Computed values

SnOs$_2$Zr (Fm-3m); MS-B86bl; formation energy: -0.2 eV/atom
Cd3SnSe4 (I-42m); LDA (remark: doubtful: it includes the strain energy of another functional's geometry); formation energy: -0.4 eV/atom
Ge$_2$TiTe$_4$ (C2/m); r2SCAN; formation energy: -0.3 eV/atom
trigonal VPtSe2Te2 (P3m1); rev-vdW-DF2; formation energy: -0.4 eV/atom
2H-TaS$_2$; LDA (remark: doubtful: it includes the strain energy of another functional's geometry); formation energy: -1.2 eV/atom [experiment: formation enthalpy = -354 kJ/mol (powder, Kubaschewski's thermochemical tables)]
Fe5Pt3 (C2/m); MS-B86bl (remark: doubtful: it includes the strain energy of another functional's geometry); formation energy: -0.2 eV/atom
BePb$_4$S$_4$Te (I4/m); r2SCAN; formation energy: -0.5 eV/atom
ZrScP4 (P6/mmm); HSE06; formation energy: -0.4 eV/atom
Al$_5$Mn (P-62m); RPA@PBEsol (remark: doubtful: it includes the strain energy of another functional's geometry); formation energy: -0.1 eV/atom
TaHf$_3$S$_5$Te$_3$ (P3m1); HSE06 (remark: doubtful: it includes the strain energy of another functional's geometry); formation energy: -1.3 eV/atom
In$_6$Mg$_2$N (Fm-3m); PET-MAD-S 1.6 (machine-learned potential); formation energy: 0.2 eV/atom
SnNi$_4$Pt$_3$ (C2/m); r²SCAN+rVV10 (remark: doubtful: it includes the strain energy of another functional's geometry); formation energy: -0.1 eV/atom
Ni$_5$FeV$_2$ (Cmmm); PBEsol; formation energy: -0.2 eV/atom
ordered Ba$_{0.25}$Sr$_{0.75}$PtTe (C2/m); PBEsol (remark: doubtful: it includes the strain energy of another functional's geometry); formation energy: -1.0 eV/atom
TaHf$_5$C$_6$ (C2/m); r2SCAN; formation energy: -1.1 eV/atom
Cd$_6$PbS$_7$ (R3m); optB88-vdW (remark: doubtful: it includes the strain energy of another functional's geometry); formation energy: -0.7 eV/atom
Ni$_3$PdRu$_3$Fe$_7$ (P4mm); r2SCAN (remark: doubtful); formation energy: 0.1 eV/atom
Zr2CoSi3 (P63/mmc); SevenNet-0 (machine-learned potential); formation energy: -0.7 eV/atom
Hg$_6$TeSe$_5$ (P1); r2SCAN; formation energy: -0.2 eV/atom
HgAsP (C2); r2SCAN (remark: doubtful: it relaxed to a cell whose proportions differ from the given one's by over 8%); formation energy: 0.1 eV/atom
NiBiO$_3$ (R3c); PBEsol; formation energy: -1.1 eV/atom
La8P3NS3 (R-3m); optB88-vdW (remark: doubtful: it includes the strain energy of another functional's geometry); formation energy: -1.8 eV/atom
SnInAu$_6$ (Cmmm); PET-OMat-S (machine-learned potential); formation energy: -0.1 eV/atom
Y$_2$SrS$_3$ (P-3m1), P-3m1 (form 2) before relaxation; rSCAN (remark: doubtful: it includes the strain energy of another functional's geometry); formation energy: -2.3 eV/atom
HgSe (P63/mmc); r2SCAN; formation energy: -0.1 eV/atom [experiment: HgSe (α, F-43m): formation enthalpy = -60 kJ/mol (298.15 K, third-law evaluation, gas flow vapour pressure)]
Ir$_2$Ta$_3$ (P4/mmm); HSE06 (remark: doubtful: it includes the strain energy of another functional's geometry); formation energy: -0.6 eV/atom
ordered ZrS$_{1.25}$Te$_{0.75}$ (Pm); r²SCAN+rVV10 (remark: doubtful: it includes the strain energy of another functional's geometry); formation energy: -1.6 eV/atom
Ni$_2$KS$_2$ (I4/mmm); PET-OMat-S (machine-learned potential); formation energy: -0.6 eV/atom
Pt$_2$HfY (P4/mmm); PBEsol; formation energy: -1.1 eV/atom
BiCdP (C2); PET-OMat-S (machine-learned potential); formation energy: 0.1 eV/atom
Ni$_5$Co$_2$W$_5$ (C2/m); HSE06 (remark: doubtful: it includes the strain energy of another functional's geometry); formation energy: 0.3 eV/atom
Cd$_2$MgS$_2$Se (I4mm); PBEsol; formation energy: -0.8 eV/atom